First-principles data

- ZnO in F-43m, +0.8% uniaxial strain parallel to [111]: GW (G0W0@PBE) theoretical band gap Eg 1.65 eV; vs experimental value: unstrained ZnO (zinc blende, F-43m): band gap = 3.27 eV
- CaF2-type PtGa₂: PBE DOS within ~0.2 eV of EF 0.425 states/eV per atom, mean Fermi velocity ⟨vF⟩ 9.737 10⁵ m/s, Voigt–Reuss–Hill shear modulus 21.68 GPa, isotropic Young's modulus in the Voigt–Reuss–Hill (VRH) scheme 61.01 GPa, single-crystal elastic constant C11 130.2 GPa, single-crystal elastic constant C12 99.42 GPa
- Ag2FBr in P4/nmm: revPBE (remark: doubtful: it relaxed to a cell whose proportions differ from the given one's by over 8%) hole effective mass (harmonic mean over directions) 1.299 m₀
- cubic perovskite MgTiO₃: MACE-MPA-0 (machine-learned potential) Voigt–Reuss–Hill shear modulus 74.02 GPa, isotropic Young's modulus in the Voigt–Reuss–Hill (VRH) scheme 194.2 GPa, single-crystal elastic constant C11 317.7 GPa, single-crystal elastic constant C12 98.88 GPa, single-crystal elastic constant C44 56.72 GPa, Poisson's ratio (Hill) 0.312
- TaNbAsP in Imm2, biaxial ε∥ = -3.6%, (010) plane: PBEsol a 3.226 angstrom, b lattice parameter 3.527 angstrom, c-axis lattice parameter 11.03 angstrom, D_calc 10.05 g/cm3, mean nearest-neighbor separation 2.505 angstrom, minimum first-shell distance around P 2.462 angstrom
- SiGe in P3m1, biaxial ε∥ = +2%, (10-10) plane: rVV10 (remark: without LO-TO splitting) highest optical phonon frequency at Γ 450 cm-1; vs experimental value: Si0.5Ge0.5 (diamond-type random alloy, Fd-3m): highest zone-centre phonon = 490 cm⁻¹ (film, 300 K, Raman scattering)
- Zn₂SSe in R3m: PBEsol compression modulus 71 GPa
- Re₂AuGa in P4/mmm: PET-OMat-S (machine-learned potential) cell volume per atom 15.3 Å³ per atom